DFT results

Crystal & Symmetry & Case & Method & Result & expt. \\
\hline
CaNi$_2$P$_2$ & I4/mmm & - & r²SCAN & crystal density 5.175 g cm⁻³; mean nearest-neighbour (NN) spacing 2.411 Å; lattice parameter a 3.888 Å; c-axis length 9.315 Å; average Ni-site bond length (4 nearest neighbors) 2.268 Å & a = 3.916, c = 9.363 Å \\
HfTaAl & Ima2 & - & r²SCAN & crystal density 11.58 g cm⁻³; mean nearest-neighbour (NN) spacing 2.717 Å; lattice parameter a 5.178 Å; lattice constant b 6.553 Å; c-axis length 6.534 Å; average Al-site bond length (10 nearest neighbors) 2.756 Å & - \\
YCd2PO6 & R-3 & - & r²SCAN & crystal density 6.532 g cm⁻³; mean nearest-neighbour (NN) spacing 1.877 Å; lattice parameter a 5.406 Å; c-axis length 13.28 Å; average P-site bond length (6 nearest neighbors) 1.728 Å & - \\
In$_2$Ga$_3$As$_3$P$_2$ & R3m & - & r²SCAN & crystal density 5.028 g cm⁻³; mean nearest-neighbour (NN) spacing 2.452 Å; lattice parameter a 4.071 Å; c-axis length 50.08 Å; average P-site bond length (4 nearest neighbors) 2.481 Å & - \\
ZrV2C2 & Immm & - & r²SCAN & crystal density 5.854 g cm⁻³; mean nearest-neighbour (NN) spacing 2.072 Å; lattice parameter a 3.113 Å; lattice constant b 3.996 Å; c-axis length 9.900 Å; average Zr-site bond length (4 nearest neighbors) 2.300 Å & - \\
ZrPtRuZn & F$\bar{4}$3m & - & r²SCAN & crystal density 11.94 g cm⁻³; mean nearest-neighbour (NN) spacing 2.735 Å; lattice parameter a 6.316 Å; average Ru-site bond length (8 nearest neighbors) 2.735 Å & - \\
Ti$_4$PtAg & P4/mmm & - & r²SCAN & crystal density 8.247 g cm⁻³; mean nearest-neighbour (NN) spacing 2.768 Å; lattice parameter a 3.075 Å; c-axis length 10.53 Å; average Pt-site bond length (12 nearest neighbors) 2.837 Å & - \\
MoVB4 & Immm & - & r²SCAN & crystal density 6.363 g cm⁻³; mean nearest-neighbour (NN) spacing 1.939 Å; lattice parameter a 3.024 Å; lattice constant b 5.248 Å; c-axis length 6.253 Å; average Mo-site bond length (12 nearest neighbors) 2.351 Å & - \\
Ag2LaSi2 & P4/mmm & - & r²SCAN & crystal density 6.872 g cm⁻³; mean nearest-neighbour (NN) spacing 2.642 Å; lattice parameter a 4.247 Å; c-axis length 5.503 Å; average Ag-site bond length (8 nearest neighbors) 2.824 Å & - \\
Ti5Pt3 & Cmmm & - & r²SCAN & crystal density 10.86 g cm⁻³; mean nearest-neighbour (NN) spacing 2.740 Å; lattice parameter a 7.839 Å; lattice constant b 8.192 Å; c-axis length 3.929 Å; average distance from the Ti site to its first coordination shell 2.812 Å & - \\
silicon ditelluride (SiTe$_2$) & Ibam & at p = 6 GPa & r²SCAN+D3(BJ) & crystal density 5.885 g cm⁻³; mean nearest-neighbour (NN) spacing 2.512 Å; average Te-site bond length (2 nearest neighbors) 2.512 Å & SiTe2 (CdI2 type, P-3m1) at ambient pressure: density = 4.39 g/cm³ (pycnometry) \\
LaLuNiCu & Amm2 & - & r²SCAN & crystal density 8.442 g cm⁻³; mean nearest-neighbour (NN) spacing 2.741 Å; lattice parameter a 4.356 Å; lattice constant b 3.754 Å; c-axis length 10.49 Å; average Lu-site bond length (7 nearest neighbors) 2.931 Å & - \\
HfZrWC$_2$ & R3m & - & r²SCAN & crystal density 11.57 g cm⁻³; mean nearest-neighbour (NN) spacing 2.220 Å; lattice parameter a 3.213 Å; c-axis length 23.00 Å; average Zr-site bond length (6 nearest neighbors) 2.344 Å & - \\
InGaNBi & P3m1 & - & r²SCAN & crystal density 7.163 g cm⁻³; mean nearest-neighbour (NN) spacing 2.224 Å; lattice parameter a 3.458 Å; c-axis length 9.125 Å; average N-site bond length (4 nearest neighbors) 2.104 Å & - \\
L12 Fe$_3$Ge & - & +0.8% equibiaxial strain in (001) & r²SCAN & crystal density 8.051 g cm⁻³; mean nearest-neighbour (NN) spacing 2.589 Å; shortest center-to-vertex distance in the Fe coordination polyhedron 2.589 Å; longest Fe bond length in the first coordination shell 2.613 Å; relative change in the (001) interplanar spacing -1.041 % & - \\
Sr$_3$CdC$_4$N$_8$ & R$\bar{3}$m & - & r²SCAN & crystal density 3.445 g cm⁻³; mean nearest-neighbour (NN) spacing 1.558 Å; lattice parameter a 7.733 Å; c-axis length 14.95 Å; average distance between Cd and its 6 nearest neighbours 2.454 Å; average distance between Sr and its 6 nearest neighbours 2.605 Å & - \\
Ta$_4$NbW & Amm2 & - & r²SCAN & crystal density 15.72 g cm⁻³; mean nearest-neighbour (NN) spacing 2.809 Å; lattice parameter a 3.264 Å; lattice constant b 4.637 Å; c-axis length 13.97 Å; average distance between Nb and its 8 nearest neighbours 2.850 Å & - \\
Cs3Ga3SbAs2H3 & R3 & - & HSE06 & crystal density 4.704 g cm⁻³; mean nearest-neighbour (NN) spacing 2.155 Å; lattice parameter a 7.347 Å; c-axis length 19.99 Å; average distance between Sb and its 3 nearest neighbours 2.710 Å; average distance between As and its 3 nearest neighbours 2.518 Å & - \\
chalcopyrite BeSiAs$_2$ & I$\bar{4}$2d & - & r²SCAN & crystal density 4.091 g cm⁻³; mean nearest-neighbour (NN) spacing 2.285 Å; lattice parameter a 5.338 Å; c-axis length 10.65 Å; average distance between Be and its 4 nearest neighbours 2.259 Å & - \\
AuCdAlTe3 & Cm & - & r²SCAN & crystal density 6.262 g cm⁻³; mean nearest-neighbour (NN) spacing 2.674 Å; lattice parameter a 14.79 Å; lattice constant b 4.480 Å; c-axis length 6.379 Å; interaxial angle β in the conventional cell 115.5 deg & - \\
CaZn$_3$O$_4$ & Pm$\bar{3}$m & - & PBEsol & crystal density 5.798 g cm⁻³; mean nearest-neighbour (NN) spacing 2.207 Å; lattice parameter a 4.414 Å; average distance between Ca and its 6 nearest neighbours 2.207 Å; average distance between Zn and its 6 nearest neighbours 2.207 Å & - \\
Sr$_3$CaPt$_4$Ga$_2$ & C2 & - & r²SCAN & crystal density 8.797 g cm⁻³; mean nearest-neighbour (NN) spacing 2.789 Å; lattice parameter a 7.162 Å; lattice constant b 9.397 Å; c-axis length 7.161 Å; interaxial angle β in the conventional cell 106.7 deg & - \\
BeZnGe$_2$As$_4$ & I$\bar{4}$ & - & HSE06 & crystal density 5.083 g cm⁻³; mean nearest-neighbour (NN) spacing 2.337 Å; lattice parameter a 5.538 Å; c-axis length 11.06 Å; average distance between Zn and its 4 nearest neighbours 2.441 Å; average distance between Be and its 4 nearest neighbours 2.275 Å & - \\
TeSePtS$_6$ & Cm & - & r²SCAN+D3(BJ) & crystal density 4.955 g cm⁻³; mean nearest-neighbour (NN) spacing 2.437 Å; lattice parameter a 11.69 Å; lattice constant b 3.589 Å; c-axis length 10.45 Å; interaxial angle β in the conventional cell 114.8 deg & - \\
langasite-type Ca$_3$Al$_3$Si$_2$TaO$_{14}$ & - & - & HSE06 & crystal density 4.006 g cm⁻³; mean nearest-neighbour (NN) spacing 1.790 Å; lattice parameter a 8.033 Å; c-axis length 4.913 Å; average distance between Al and its 4 nearest neighbours 1.769 Å & density = 4.04 g/cm³ (langasite type, single crystal, 298 K) \\
Na$_2$CoO$_2$ & R$\bar{3}$m & - & r²SCAN & crystal density 3.126 g cm⁻³; mean nearest-neighbour (NN) spacing 2.148 Å; lattice parameter a 3.104 Å; c-axis length 26.15 Å; average Co-site bond length (6 nearest neighbors) 2.103 Å & - \\
Rb$_2$PbSe$_2$O$_8$ & R$\bar{3}$m & - & r²SCAN & crystal density 5.196 g cm⁻³; mean nearest-neighbour (NN) spacing 1.892 Å; lattice parameter a 5.783 Å; c-axis length 21.99 Å; average Rb-site bond length (10 nearest neighbors) 3.005 Å & - \\
C40 tungsten disilicide & - & - & r²SCAN & crystal density 9.948 g cm⁻³; mean nearest-neighbour (NN) spacing 2.564 Å; lattice parameter a 4.581 Å; c-axis length 6.612 Å; average W-site bond length (10 nearest neighbors) 2.618 Å & density = 10.12 g/cm³ (CrSi2 type (C40), X-ray density), a = 4.614, c = 6.414 Å (hexagonal) \\
Ba2Ag5BiSe3S3 & Cm & - & r²SCAN & crystal density 6.434 g cm⁻³; mean nearest-neighbour (NN) spacing 2.708 Å; lattice parameter a 14.07 Å; lattice constant b 4.320 Å; c-axis length 11.55 Å; interaxial angle β in the conventional cell 94.69 deg & - \\
palladium diphosphide (PdP$_2$) & C2/c & - & r²SCAN & crystal density 5.538 g cm⁻³; mean nearest-neighbour (NN) spacing 2.254 Å; lattice parameter a 6.891 Å; lattice constant b 5.859 Å; c-axis length 5.881 Å; interaxial angle β in the conventional cell 121.7 deg & density = 5.631 g/cm³ (NiP2 type, calculated from the unit cell) \\
Ti$_3$Ir$_2$Ga$_3$ & P$\bar{6}$2m & - & PBEsol & crystal density 9.893 g cm⁻³; mean nearest-neighbour (NN) spacing 2.643 Å; lattice parameter a 6.974 Å; c-axis length 2.937 Å; average Ga-site bond length (10 nearest neighbors) 2.837 Å & - \\
CrCoPd$_2$ & P4/mmm & - & r²SCAN & crystal density 9.569 g cm⁻³; mean nearest-neighbour (NN) spacing 2.671 Å & - \\